crystal; space group; system; functional; remark; result; experiment
SrCaAuAg(110) slab; F-43m, No. 216; slab thickness = 7.9 Å; r2SCAN; -; surface energy γ 0.59 J/m^2; -
LiZnPO4 (lithium zinc phosphate); I-4, No. 82; As_P, sublattice concentration 1/5; r2SCAN; doubtful: two programs disagree under PBEsol; ΔE_sub 4.25 eV; -
SrCaInN; Cmcm; (001) surface, 14.8 Å film; r2SCAN; -; WF 3.17 eV; -
CsIF(110) slab; I4/mmm, No. 139; slab thickness = 9.3 Å; PBEsol; -; surface energy γ 0.07 J/m^2; -
MgVO3; Cmcm; Mo substituting for Mg, 16.7% Mo; r2SCAN; -; "total spin moment per cell 8 μB; max. atomic spin moment m_s 1.937 μB"; -
RhGe4; P3121; (10-10) surface, 14.3 Å film; r2SCAN; -; surface energy γ 1.07 J/m^2; -
MnZnGa2; P4/mmm; Hg substituting for Zn, 1 in 8; r2SCAN+rVV10; -; ΔE_sub 0.88 eV; -
ZrPd2Zn2(100) slab; P4/mbm, No. 127; slab thickness = 11.0 Å; BEEF-vdW; -; theoretical band-gap energy 0.00 eV; -
Pb4Sn3S4Se3; Cm, No. 8; neutral V_Se (site 2 of 3), supercell of 42 atoms; HSE06; doubtful: the cells may differ in a second way, such as a distortion that only some of them made, so their differences needn't come from the stated change; "theoretical largest eigenvalue gap in the neighborhood of the Fermi level 0.526 eV; theoretical E_LUMO − E_HOMO 0.526 eV"; -
Hf2PtSe4Te2; Cm; sheet, 1 layer; r2SCAN+D3(BJ); -; theoretical band-gap energy 0.36 eV; -
Cr2AlC MAX phase; P63/mmc; -; optB88-vdW; -; density of states within about 0.4 eV of the Fermi energy 0.865 states/eV per atom; -
BaLa2Se3; P-3m1, No. 164; Te_Se (next to 3 Ba and 3 La), sublattice concentration 1/12; HSE06; -; ΔE_sub 0.78 eV; -
ZrTiGe(001) slab; I4/mmm, No. 139; slab thickness = 7.4 Å; HISS; -; density of states within about 0.2 eV of the Fermi energy 0.632 states/eV per atom; -
Sc2AsSe; -; film, in (11-20) orientation,, film thickness ~10 Å, {110}-oriented with respect to the parent cubic axes; HSE06; -; WF 3.23 eV; -
Pd4Au2Cu5; C2/m, No. 12; -; PBEsol; -; formation energy -0.09 eV/atom; -
NaPbIrH6; F-43m; Mn substituting for Ir, 1 in 4; AM05; -; "theoretical largest eigenvalue gap in the neighborhood of the Fermi level 0.821 eV; theoretical E_LUMO − E_HOMO 0.000 eV"; -
Sc2C (discandium carbide); P-3m1, No. 164; Ag_Sc, 25% Ag doping; PBEsol; -; density of states within about 0.4 eV of the Fermi energy 0.759 states/eV per atom; -
BaCa2Mg9; R-3m, No. 166; Ti_Ca, 16.7% Ti doping; PBEsol; doubtful; "density of states within about 0.4 eV of the Fermi energy 0.693 states/eV per atom; total spin moment per cell 2.489 μB; max. atomic spin moment m_s 1.837 μB"; -
Ti3Ag3S8; R-3m, No. 166; neutral Xe_i, supercell of 28 atoms; HSE06; doubtful: the average over energy may be far from the value at the Fermi level itself, and can even change the other way; density of states within about 0.4 eV of the Fermi energy 0.145 states/eV per atom; -
Mg4Co; C2/c; (001) surface, 3.9 Å film; LDA; doubtful: it includes the strain energy of another functional's geometry; surface energy γ 1.09 J/m^2; -
Ti2VSi3; Amm2; -; r2SCAN; -; formation energy -0.49 eV/atom; -
zircon-type lutetium orthovanadate; -; Ge_V, sublattice concentration 1/6; PBEsol; -; "total spin moment per cell 1 μB; max. atomic spin moment m_s 0.145 μB"; -
Na4MoN2O2; P-1, No. 2; Cl_O (4-fold site), sublattice concentration 1/8; r2SCAN+D3(BJ)-ATM; doubtful: it includes the strain energy of another functional's geometry; ΔE_sub 2.54 eV; -
HfCu2In; Fm-3m, No. 225; -; BEEF-vdW; -; "density of states within about 0.2 eV of the Fermi energy 0.331 states/eV per atom; mean Fermi velocity ⟨v_F⟩ 7.153 10⁵ m/s"; -
ordered ZnSe0.75Te0.25; I-42m, No. 121; -; SevenNet-l3i5 (machine-learned potential); -; bulk modulus B 53 GPa; -
CuGaOS; P2_1/c, No. 14; -; SevenNet-0 (machine-learned potential); doubtful: it relaxed to a cell whose proportions differ from the given one's by over 8%; "Hill-averaged shear modulus G_H 15.13 GPa; Hill-averaged Young's modulus 38.31 GPa; Voigt-Reuss-Hill Poisson ratio ν_VRH 0.266; polycrystalline longitudinal sound velocity 3.280 km s⁻¹; polycrystalline shear wave velocity 1.853 km s⁻¹; Debye temperature derived from elastic moduli 238.2 K"; -
MoPd6Zn; P4/mmm, No. 123; neutral V_Mo, supercell of 32 atoms; HSE06; -; density of states within about 0.4 eV of the Fermi energy 0.545 states/eV per atom; -
PbSn3Te4; Cmmm, No. 65; -; SG4; -; bulk modulus B 48 GPa; -
rock salt magnesium selenide; Fm-3m, No. 225; Ir_Mg, sublattice concentration 1/16; HSE06; -; "theoretical largest eigenvalue gap in the neighborhood of the Fermi level 1.793 eV; theoretical E_LUMO − E_HOMO 0.000 eV; total spin moment per cell 1 μB; max. atomic spin moment m_s 0.636 μB"; undoped MgSe (zinc blende, F-43m): band gap = 4.05 eV (300 K)
Zr3HfTi2Pd6; Cmmm; -; HSE06; -; V/N 17.5 Å^3/atom; -
TaCu3; P4/mmm, No. 123; neutral V_Cu (13-fold site), supercell of 32 atoms; r2SCAN; -; "average outward breathing displacement of the defect's nearest neighbours -0.035 Å; largest atomic shift in the host crystal 0.158 Å"; -
TiS3 (titanium trisulfide); P2_1/m, No. 11; -; B3PW91; -; "theoretical largest eigenvalue gap in the neighborhood of the Fermi level 1.413 eV; theoretical E_LUMO − E_HOMO 1.413 eV"; band gap = 0.9 eV (77 K, photocurrent spectroscopy)